{"formula": "In2TeSe", "sg": "R3m", "xc": "PBE+D3(BJ)", "ΔE_f [eV/atom]": -0.36}
{"formula": "NaCl-type CsI", "case": "-1.5% (001) biaxial strain", "lab value": "unstrained CsI (Pm-3m): volume = 47.62 Å³/atom (diffraction)", "xc": "r2SCAN", "volume per atom [Å³/atom]": 57.5}
{"formula": "monoclinic NbAlO4", "case": "under biaxial strain of -4.5% in the (001) plane, other dimensions fixed", "xc": "PBE", "elastic strain energy [meV atom⁻¹]": 73.06, "mean biaxial stress (tension positive) [GPa]": -23.84}
{"formula": "SnSrF2I2", "case": "nanosheet", "xc": "HSE06", "calculated minimum vertical band gap [eV]": 3.688}